Calculated properties

With SevenNet-0+D3(BJ) (machine-learned potential), we obtain for cubic sodium tantalate in Pm-3m (remark: without LO-TO splitting) a highest zone-center phonon of 576 cm-1.

Calculations on RuTi in Pm-3m (fixed TiFe cell) with DFT-PBE (remark: without LO-TO splitting) yield a highest zone-center phonon of 286 cm-1.

Calculations on NaRbF2 in R-3m with SevenNet-0+D3(BJ) (machine-learned potential) (remark: without LO-TO splitting) yield a highest zone-center phonon of 280 cm-1.

With DFT-r2SCAN, we obtain for SnGe2Si3N8 in Pm (at 15 GPa) (remark: without LO-TO splitting) a highest zone-center phonon of 1074 cm-1.

With MACE-MPA-0 (machine-learned potential), we obtain for B27 titanium monosilicide (+3% strain along the [010] axis, no transverse cell relaxation) (remark: without LO-TO splitting) a highest zone-center phonon of 374 cm-1.

Calculations on TaCuO3 in Cmcm with DFT-PBEsol (remark: without LO-TO splitting) yield a highest zone-center phonon of 834 cm-1.

Calculations on silver niobate in C2/m with PET-OMat-S+D3(BJ) (machine-learned potential) (remark: without LO-TO splitting) yield a highest zone-center phonon of 718 cm-1.

With DFT-PBE, we obtain for SiGe in R3m (biaxially strained by +2.4% in the (0001) plane) (remark: without LO-TO splitting) a highest zone-center phonon of 421 cm-1. Measurements on Si0.5Ge0.5 (diamond-type random alloy, Fd-3m) find a highest zone-centre phonon of 490 cm⁻¹ (film, 300 K, Raman scattering).

With DFT-PBE, we obtain for Ga7P5As2 in R3m (remark: without LO-TO splitting) a highest zone-center phonon of 370 cm-1.

Calculations on Nb2SnBaO6 in P4/mmm with MACE-MPA-0 (machine-learned potential) (remark: without LO-TO splitting) yield a highest zone-center phonon of 457 cm-1.

Calculations on colquiriite-type GaCaLiF6 with DFT-PBE (remark: without LO-TO splitting) yield a highest zone-center phonon of 550 cm-1.

Calculations on SnPtHf in F-43m with DFT-PBE (remark: without LO-TO splitting) yield a highest zone-center phonon of 166 cm-1.

With DFT-r2SCAN, we obtain for rutile titanium dioxide in P4_2/mnm (biaxially strained by -1.5% in the (001) plane) (remark: without LO-TO splitting) a highest zone-center phonon of 840 cm-1. Measurements on unstrained TiO2 (P42/mnm) find a highest zone-centre phonon of 828 cm⁻¹ (300 K, polarised Raman).

Calculations on Zn3Mg2S4Se in R3m with PET-OMAD-S (machine-learned potential) (remark: without LO-TO splitting) yield a highest zone-center phonon of 384 cm-1.

Calculations on ZnPdPt3Co3 in P4mm with MACE-MPA-0 (machine-learned potential) (remark: without LO-TO splitting) yield a highest zone-center phonon of 222 cm-1.

Calculations on SnHfO4 in P-4m2 with MACE-MPA-0 (machine-learned potential) (remark: without LO-TO splitting) yield a highest zone-center phonon of 669 cm-1.